First-principles data

SrZn5 (P6/mmm); r²SCAN; volume per atom 18.2 Å^3/atom; vs measured: SrZn5 (Pnma): volume = 19.59 Å³/atom (diffraction)
ordered In0.25Ga0.75As (P-4m2); LAK; volume per atom 25.4 Å^3/atom
IrRu (P4/mmm); GGA-PBEsol; volume per atom 13.7 Å^3/atom
zinc-blende CdTe; PET-OMat-S (machine-learned potential); volume per atom 36.4 Å^3/atom; vs measured: volume = 34.01 Å³/atom (diffraction)